We ran DFT-PBEsol on BaBeSnO4 [Cm] and found that its calculated band gap is 2.71 eV.
When BeCdZn2S4 [R3m] (biaxially strained by +3% in the (0001) plane, cell otherwise fixed) is calculated with optB88-vdW, the calculated band gap is 1.65 eV.
We ran HSE06+D3(BJ) on H2GaCl5 [P1] and found that its calculated band gap is 5.87 eV.
When ReSn2S2Se4 [P3m1] is calculated with rev-vdW-DF2, the calculated band gap is 0.00 eV.
We ran DFT-HSE06 on MgCdHg4Te6 [P3m1] and found that its calculated band gap is 0.41 eV.
We ran DFT-HSE06 on ZnLa2 [Cmcm] and found that its calculated band gap is 0.00 eV.
When Fr2NaGaCl5F [I4mm] (+1.8% shear strain between [110] and [001]) is calculated with DD-r2SCANH, the calculated band gap is 6.40 eV.
When Rb2Li2TeSe [Imma] (+2% uniaxial strain along [001]) is calculated with DFT-PBEsol, the calculated band gap is 2.17 eV.
We ran DFT-HSE06 on Zr5WC3 [P3m1] and found that its calculated band gap is 0.00 eV.
We ran DFT-PBEsol on TaMo2W3 [P4/mmm] (in the unit cell of TaNb2W3) and found that its calculated band gap is 0.00 eV.
When BaSr2CaO4 [Cmmm] ((001) biaxial strain, ε = -0.8%) is calculated with B3LYP, the calculated band gap is 4.61 eV.
We ran HSEsol on Sr2IrNi [R3m] and found that its calculated band gap is 0.00 eV.
We ran DFT-HSE06 on PbZn3Te4 [P-43m] and found that its calculated band gap is 0.56 eV.
We ran HSE12s on MgHfN2 [I41/amd] and found that its calculated band gap is 1.86 eV.
When BaMgAl [I4/mmm] (-2% uniaxial strain parallel to [110]) is calculated with DFT-HSE06, the calculated band gap is 0.00 eV.
We ran DFT-HSE06 on Sc2InGa2N5 [C2/m] (in the unit cell of Sc2InAl2N5) and found that its calculated band gap is 3.15 eV.
When Mo2Ru3Cu2Rh [Amm2] is calculated with DFT-HSE06, the calculated band gap is 0.00 eV.
Experimentally, Si (cubic, Fd-3m) has a band gap of 1.12 eV (298 K). When bct elemental silicon [I4/mmm] is calculated with GW (G0W0@r2SCAN), the calculated band gap is 0.82 eV.
We ran DFT-HSE06 on CuGePS [R3m] and found that its calculated band gap is 0.65 eV.
We ran DFT-HSE06 on Mg6In2N [P4/mmm] and found that its calculated band gap is 0.00 eV.
We ran HISS on PdO2F [C2221] and found that its calculated band gap is 0.00 eV.
When CuInSb [P3m1] (in the unit cell of AuInSb) is calculated with OFR2 (remark: doubtful: it relaxed to a cell whose proportions differ from the given one's by over 8%), the calculated band gap is 0.00 eV.
We ran B3LYP+SOC on BaSrCdSb2 [Cm] and found that its calculated band gap is 1.22 eV.
We ran WC+SOC on CaPd5 [P6/mmm] (in the unit cell of SrPd5) and found that its calculated band gap is 0.00 eV.
When CaZnAgSi2 [I-4m2] is calculated with DFT-PBEsol, the calculated band gap is 0.00 eV.
In the lab, CdP2 (P43212) shows a band gap of 2.02 eV (single crystal, 293 K). When cadmium diphosphide [P-3m1] is calculated with DFT-HSE06, the calculated band gap is 0.00 eV.
When Y3AlGeO8 [Cm] is calculated with DFT-PBEsol, the calculated band gap is 2.72 eV.
We ran DFT-PBEsol on Ti2VCN2 [Cm] and found that its calculated band gap is 0.00 eV.
When Y6TeO12 [R-3] is calculated with DFT-r2SCAN, the calculated band gap is 3.69 eV.
We ran B3LYP+SOC on Sr2LaNbO6 [R-3] and found that its calculated band gap is 5.12 eV.
When TiNiIrAl [F-43m] (8 GPa) is calculated with DFT-PBEsol, the calculated band gap is 0.00 eV.
When SnPbSi2Se6 [P312] is calculated with HLE17, the calculated band gap is 0.39 eV.